First-principles data

We ran r²SCAN on a random alloy of ZnGe0.75Sn0.25P2 in I-42d, No. 122 and found that its formation energy from the elements is -0.3 eV/atom.

We ran r²SCAN with HSE06 band edges on In on Si's site in zinc-blende GeSi in F-43m and found that its acceptor ionization energy (0/1−) is 0.15 eV and its (0/1−) CTL below the CBM is 0.94 eV.

We ran HSE on a Eu-on-Sr substitution (Eu_{Sr}) in trigonal BaSr2MgSi2O8 in P-3m1, No. 164 and found that its (1+/0) CTL above the VBM is 2.61 eV and its donor ionization energy (1+/0) is 4.05 eV.

We ran r²SCAN on the tetragonal LaScSi(101) surface in I4/mmm, No. 139 (top layer Sc, then La and, on the other side, top layer La, then Si) and found that its mean specific surface energy is 1.28 J/m2 and its mean surface stress (f_xx + f_yy)/2 (tension positive) is 1.3 N/m.

We ran r²SCAN+rVV10 on monoclinic SiSeS in C2/m, No. 12 and found that its formation energy from the elements is -0.6 eV/atom.

When the orthorhombic Ba2ZnS3(100) surface in Pnma, No. 62 (top layer Ba, then S (out of ZnS), half a layer of Ba, S, Zn (out of ZnS) and S) is calculated with r²SCAN+rVV10, the γ_surf is 0.8 J/m2.

We ran r²SCAN on the (10-10) surface of Ti3S4 in P63/m (ending in S over S and TiS and, on the other side, ending in Ti over S) and found that its mean specific surface energy is 0.91 J/m2 and its mean surface stress (f_xx + f_yy)/2 (tension positive) is 0.3 N/m.

Measurements on GeS (Pnma) find an electron affinity of 4.11 eV (photoemission ionisation energy minus band gap). When the tetragonal GeS(103) surface in P4/nmm, No. 129 (top layer S, then Ge and S, from the bulk band edges) is calculated with r²SCAN+rVV10, the CBM depth below vacuum is 3.7 eV.

When interstitial C paired with Sn at a substitutional site (C_{i}–Sn_{C}) in cubic diamond (C) is calculated with r²SCAN (remark: Sn_C–C_i(+1) may not be converged; Sn_C–C_i(0) may not be converged), the (1+/0) CTL above the VBM is 0.73 eV.

We ran r²SCAN on the hexagonal LaIr3B2(10-10) surface in P6/mmm, No. 191 (top layer half a layer of LaIr, then B) and found that its tensile surface stress τ averaged over in-plane directions is 2.2 N/m.

We ran RPA+ on r²SCAN's orbitals on interstitial In (In_{i}) diffusion in corundum Al2O3 (3+ charge state) (remark: this method missed its lab check) and found that its ΔE_m for three-dimensional migration is 3.49 eV.

We ran r²SCAN on the orthorhombic ZrCuGe(210) surface in Pnma, No. 62 (top layer Ge, then Zr) and found that its tensile surface stress τ averaged over in-plane directions is 2.3 N/m.

When Al on Ti's site in ilmenite-type ZnTiO3 in R-3 is calculated with r²SCAN with HSE06 band edges, the FWHM at room temperature of the luminescence from electron capture by a centre of charge 0 is 0.63 eV.

When the (010) surface of BaTeF6 in Fdd2 (ending in F over F) is calculated with r²SCAN, the γ_surf is 0.3 J/m2.

When the monoclinic PdTe2O5(100) surface in C2/c, No. 15 (top layer Te, then 2 O, from the bulk band edges) is calculated with HSE, the CBM depth below vacuum is 3.2 eV.

We ran r²SCAN with HSE06 band edges on interstitial O (O_{i}) in orthorhombic SrSc2O4 in Pnma, No. 62 (remark: further charges may be stable) and found that its (0/2−) CTL above the VBM is 2.78 eV and its (0/2−) CTL below the CBM is 2.38 eV.